First-principles data

crystal	symmetry	functional	B0 [GPa]	experiment
ordered CdSb0.25P0.75	#4	r2SCAN+rVV10	64	-
Ba2OsO6	#225	DFT-r2SCAN	64	-
diniobium carbide	#164	DFT-PBEsol	232	-
KSr2BiTi4O12	#25	DFT-r2SCAN	120	-
Hg4Zn3Se2S5	#5	DFT-r2SCAN	63	-
K2TeS2	Cmc21	r2SCAN+rVV10	22	-
CsSrAsSe4	#19	r2SCAN+rVV10	18	-
TlSn2Br5	#33	r2SCAN+rVV10	17	-
Ca4HoAl15	#166	DFT-r2SCAN	66	-
BeB2	P63mc	DFT-r2SCAN	171	BeB2 (phase not stated): bulk modulus = 163 GPa (ceramic, contains small amount of Be2B, density 2.25 g/cm3)
LaMn2ThTe8	#99	r2SCAN+rVV10	31	-
SrNd3Ti4O12	#6	DFT-r2SCAN	184	-
Ni3Be2Zn	P4/mmm	DFT-r2SCAN	187	-
magnesium tungstate	#215	r2SCAN+U	113	MgWO4 (wolframite, P2/c): bulk modulus = 160 GPa (powder, high-pressure x-ray diffraction)
BeSiTe2	#160	r2SCAN+rVV10	33	-
Ti3BeB4C	P-6m2	DFT-r2SCAN	251	-
LiSbS2	#166	DFT-r2SCAN	49	-
Ti6PtPb	#200	DFT-PBEsol	142	-
BaEuF4	#11	DFT-r2SCAN	66	-
BeNb2O4	P63/mmc	DFT-r2SCAN	184	-
CsZnInTe3	C2/c	r2SCAN+rVV10	25	-
Cu3In2GaO6	#193	r2SCAN+U	149	-
Zr3NbNi2N	Fd-3m	DFT-r2SCAN	179	-
Cu2Ge3O8	C2/m	r2SCAN+U	166	-